Calculated properties

Calculations on GaInAlPSb2 (C2221, #20) with PET-MAD-S 1.6 (machine-learned potential) yield a V/N of 27.7 Å^3/atom.

With DFT (PBEsol), we obtain for As_S (next to 3 Ta) in WTaS4 (P-6m2, #187) (1 in 16) an electronic density of states near the Fermi level (within about 0.4 eV) of 0.360 states/eV per atom.

With PBE+D3(BJ), we obtain for V_Se^× in WTaS3Se (P3m1, #156) (24-atom cell) an electronic density of states near the Fermi level (within about 0.4 eV) of 0.407 states/eV per atom.

With DFT (PBE), we obtain for Zn_In (site 3 of 3) in In6AsSb5 (P-4m2, #115) (1 in 12) a unit-cell parameter a of 4.588 angstrom, a cell parameter along the c axis of 19.74 angstrom, a mean distance between the dopant and its 4 nearest neighbours of 2.689 angstrom and a volume change per atom of -1.921 %.

With DFT (r2SCAN), we obtain for a neutral Li interstitial in FeAl2O4 (Fd-3m) (28-atom cell) (remark: doubtful) an electronic density of states near the Fermi level (within about 0.4 eV) of 0.183 states/eV per atom and an electron spin polarization in an energy window around EF of -4.31 %.

Calculations on PtCoGeSi (Pmc21, #26) with PET-OMat-S (machine-learned potential) (remark: without LO-TO splitting) yield a highest phonon wavenumber at q = 0 (without LO–TO splitting) of 384 1/cm.

Calculations on the (101) surface plane of TiSb2 (I4/mcm, #140) (6.5 Å film) with DFT (PBEsol) yield a γ_surf of 1.09 J m-2.

Calculations on B_i^× in BN (P-6m2, #187) (under -3% of biaxial strain in the (0001) plane, 36-atom cell) with DFT-LDA yield a computed widest DOS gap near the Fermi level EF of 1.122 eV and a computed energy gap between occupied and unoccupied states of 0.471 eV. As measured, undoped BN (P-6m2) has an optical gap of 6.04 eV (deep-UV cryogenic micro-photoluminescence of the exciton).

Calculations on Al5GaP3As3 (P3m1, #156) with DFT (r2SCAN) yield a unit-cell parameter a of 3.939 angstrom and a cell parameter along the c axis of 19.30 angstrom.

With DFT (PBE), we obtain for V_O^× in h-MgO (P63/mmc, #194) (32-atom cell, O-rich) an E_form of 6.34 eV.

Calculations on O1-CoO2 (P-3m1) with PBE+D3(BJ) yield a Fermi-surface average of vF of 1.520 10⁵ m/s.

With DFT (PBEsol), we obtain for the (11-20) surface plane of ordered Sn0.25Si0.25Ge0.5 (P3m1, #156) (8.2 Å film, hydrogen-capped) a CBM depth below vacuum of 3.50 eV.

Calculations on the (100) surface of ZrTi3O8 (Cmmm) (9.7 Å film) with DFT-LDA yield a γ_surf of 1.13 J m-2.

With DFT (PBEsol), we obtain for a neutral Hf vacancy (site 1 of 2) in HfTaN2 (Amm2) (36-atom cell) an electronic density of states near the Fermi level (within about 0.4 eV) of 0.317 states/eV per atom.

Calculations on B2 RuAl (Pm-3m) with DFT (r2SCAN) yield a unit-cell parameter a of 2.983 angstrom. Measurements on RuAl (Pm-3m) find a = 2.992 Å (quoted from Fleischer et al.).

Calculations on O_i^× in theta-Al2O3 (30-atom cell, Al-rich) with DFT (PBEsol) yield an E_form of 7.21 eV.

With r²SCAN+rVV10, we obtain for the (10-10) surface of Ti2CN (R-3m) (5.2 Å film) (remark: doubtful: it includes the strain energy of another functional's geometry) a γ_surf of 4.04 J m-2.

With DFT (PBEsol), we obtain for NbSi2 (P3212, #153) (remark: doubtful: the average over energy may be far from the value at the Fermi level itself, and can even change the other way) an electronic density of states near the Fermi level (within about 0.4 eV) of 0.328 states/eV per atom.

Calculations on P_Se in MoSSe (P-3m1, #164) (1 in 8) with PBE+D3(BJ) yield a unit-cell parameter a of 3.217 angstrom, a cell parameter along the c axis of 12.16 angstrom, a mean distance between the dopant and its 3 nearest neighbours of 2.422 angstrom and a volume change per atom of -1.652 %.

With DFT (PBE), we obtain for the (11-20) surface plane of α-AlLiO2 (R-3m, #166) (12.7 Å film) a computed direct band gap of 3.566 eV.

With PBEsol+U, we obtain for the (100) surface plane of VAlO4 (I-4m2, #119) (7.4 Å film) a computed VBM–CBM gap of 1.62 eV.

Calculations on C_i^× in FeI3 (P-31m, #162) (24-atom cell) with rev-vdW-DF2 yield an electronic density of states near the Fermi level (within about 0.4 eV) of 0.962 states/eV per atom, an electron spin polarization in an energy window around EF of -34.78 %, a total spin magnetic moment of the cell of 13.73 μB and a largest on-site spin moment of 3.286 μB.

With hybrid DFT (HSE06), we obtain for a neutral Zn-on-Hg antisite in Mg2HgZnO4 (Amm2) (32-atom cell) a computed widest DOS gap near the Fermi level EF of 2.273 eV and a computed energy gap between occupied and unoccupied states of 2.273 eV.

With mBJ, we obtain for ordered Ge2.5Si0.5N4 (I-4, #82) a computed widest DOS gap near the Fermi level EF of 3.628 eV and a computed energy gap between occupied and unoccupied states of 3.628 eV.

Calculations on V_Sn^× in ordered Sn1.5Ge1.5N4 (R-3m, #166) (28-atom cell, from the pure elements) with MACE-MPA-0+D3(BJ) (machine-learned potential) yield an E_form of 5.96 eV.

With DFT-LDA, we obtain for the (001) surface plane of MoW2Si6 (C222, #21) (13.2 Å film) an electron work function of 4.48 eV.

With DFT (PBE), we obtain for InAlSbAs (P3m1) a compression modulus of 48 GPa.

Calculations on C_N (site 1 of 8) in ordered Ge0.5Si2.5N4 (Pm, #6) (1 in 16) with DFT (PBE) yield a total spin magnetic moment of the cell of 0.999 μB and a largest on-site spin moment of 0.363 μB.

Calculations on the (010) surface plane of AlGaInAs3 (Cm, #8) (8.2 Å film) with DFT (PBEsol) yield a CBM depth below vacuum of 4.06 eV.

Calculations on ordered Al0.75Ga0.25N (P3m1, #156) with DFT (PBE) yield a unit-cell parameter a of 3.150 angstrom and a cell parameter along the c axis of 20.32 angstrom.

Calculations on Cl_C (site 3 of 3) in Zr2Hf2C3 (R3m, #160) (16.7% Cl) with DFT (PBEsol) yield an electronic density of states near the Fermi level (within about 0.4 eV) of 0.486 states/eV per atom.

With PBE+D3(BJ), we obtain for H_i^× in AgLi3 (Fm-3m, #225) (32-atom cell, Ag-rich) (remark: doubtful: it includes the strain energy of another functional's geometry) an E_form of -0.30 eV.